HSE06 run on Y₃GaO₆ [Cmc2₁, #36] finished: calculated Eg = 5.48 eV [experiment: band gap = 5.49 eV (powder, UV-visible absorption)]
r2SCAN+rVV10 run on WV₃S₂Se₆ [P3m1, #156] finished: volume = 19.9 Å^3/atom
r2SCAN+rVV10 run on C₃H₆N₁₀O₃ [P1, #1], at a pressure of 2 GPa (remark: doubtful) finished: conduction-band effective mass = 4.94 m_e
LDA run on CoPd₂NiSi₄ [Pm, #6] (remark: doubtful: it includes the strain energy of another functional's geometry) finished: ΔEf = -0.60 eV per atom
SG4 run on Al₂Sn₂TeSe [P2/m, #10] (remark: doubtful: it includes the strain energy of another functional's geometry) finished: ΔEf = -0.18 eV per atom
PBEsol+D3 run on chalcopyrite CuAlTe₂, ε = -2.25% along [001], all other strain components zero finished: calculated Eg = 1.14 eV [experiment: unstrained CuAlTe2 (I-42d): band gap = 2.06 eV]
TM run on PtPd₅As [P4/mmm, #123] finished: ΔEf = -0.20 eV per atom
LDA run on A15 Ta finished: calculated Eg = 0.00 eV [experiment: Ta (Im-3m): band gap = 0 eV (a metal, no gap)]